{"formula": "cubic CoSe2", "xc": "optB88-vdW", "mean atomic volume [Å^3/atom]": 16.8, "experimental value": "volume = 16.76 Å³/atom (diffraction)"}
{"formula": "Mn2O3", "sg": "Pbca", "xc": "PBE+U", "mean atomic volume [Å^3/atom]": 11.1, "experimental value": "volume = 10.44 Å³/atom (diffraction)"}
{"formula": "Ni2Mo3O8", "sg": "#186", "xc": "PBE+U", "mean atomic volume [Å^3/atom]": 11.3}
{"formula": "β-pyrochlore RbOs2O6", "xc": "PBE+D3", "mean atomic volume [Å^3/atom]": 14.6, "experimental value": "volume = 14.37 Å³/atom (300 K, diffraction)"}
{"formula": "ReCl3", "sg": "#166", "xc": "vdW-DF3-opt2", "mean atomic volume [Å^3/atom]": 25.3, "experimental value": "volume = 26.13 Å³/atom (diffraction)"}
{"formula": "Heusler Mn2VAl", "sg": "#225", "xc": "r2SCAN meta-GGA", "mean atomic volume [Å^3/atom]": 13.9}
{"formula": "dolomite CaMg(CO3)2", "xc": "PET-OMat (a learned potential that was trained on PBE), at its own relaxed structure and not DFT's", "mean atomic volume [Å^3/atom]": 11.1, "experimental value": "volume = 10.72 Å³/atom (diffraction)"}
{"formula": "Ba2InSbSe5", "sg": "Cmc21", "xc": "r²SCANh", "mean atomic volume [Å^3/atom]": 30.5, "experimental value": "volume = 29.56 Å³/atom (153 K, diffraction)"}
{"formula": "NbRh3", "sg": "#221", "xc": "HSE06 hybrid DFT", "mean atomic volume [Å^3/atom]": 14.2, "experimental value": "volume = 14.34 Å³/atom (diffraction)"}
{"formula": "orthorhombic CrAs", "xc": "revTPSS", "mean atomic volume [Å^3/atom]": 15.1, "experimental value": "volume = 15.57 Å³/atom (diffraction)"}
{"formula": "cubic KNbO3", "xc": "HSEsol", "mean atomic volume [Å^3/atom]": 12.4, "experimental value": "KNbO3 (P4mm): volume = 12.98 Å³/atom (diffraction)"}
{"formula": "Fe2P-type Pt2Ge", "sg": "#189", "xc": "r2SCAN meta-GGA", "mean atomic volume [Å^3/atom]": 15.5}
{"formula": "Zr5Sn3", "sg": "#193", "xc": "HSE06+D3", "mean atomic volume [Å^3/atom]": 21.4}
{"formula": "CePt", "sg": "Cmcm", "xc": "rev-vdW-DF2", "mean atomic volume [Å^3/atom]": 23.2, "experimental value": "volume = 23.78 Å³/atom (diffraction)"}
{"formula": "ErBiW2O9", "sg": "Pnma", "xc": "BLYP", "mean atomic volume [Å^3/atom]": 14.5, "experimental value": "volume = 13.79 Å³/atom (293 K, diffraction)"}
{"formula": "MnGa4", "sg": "#229", "xc": "HSE06 hybrid DFT", "mean atomic volume [Å^3/atom]": 18.1}
{"formula": "rhombohedral perovskite LaAlO3", "xc": "vdW-DF2", "mean atomic volume [Å^3/atom]": 11.7, "experimental value": "volume = 11.05 Å³/atom (diffraction)"}
{"formula": "C15 GdIr2", "xc": "RPBE", "mean atomic volume [Å^3/atom]": 18.7, "experimental value": "volume = 17.93 Å³/atom (diffraction)"}
{"formula": "B19 MoPt", "xc": "HSE06+D3", "mean atomic volume [Å^3/atom]": 14.4}
{"formula": "NaB15", "sg": "Imma", "xc": "r2SCAN meta-GGA", "mean atomic volume [Å^3/atom]": 7.9, "experimental value": "volume = 7.92 Å³/atom (diffraction)"}
{"formula": "zincochromite (ZnCr2O4)", "xc": "BEEF-vdW", "mean atomic volume [Å^3/atom]": 10.7, "experimental value": "volume = 10.32 Å³/atom (298 K, diffraction)"}
{"formula": "K2Hg3Sn2S8", "sg": "Aea2", "xc": "AM05", "mean atomic volume [Å^3/atom]": 28.9, "experimental value": "volume = 27.20 Å³/atom (293 K, diffraction)"}
{"formula": "hcp Tb", "sg": "P63/mmc", "xc": "BEEF-vdW", "mean atomic volume [Å^3/atom]": 32.3, "experimental value": "volume = 31.97 Å³/atom (diffraction)"}
{"formula": "wurtzite MgTe", "sg": "#186", "xc": "DFT-LDA", "mean atomic volume [Å^3/atom]": 32.3, "experimental value": "volume = 33.00 Å³/atom (diffraction)"}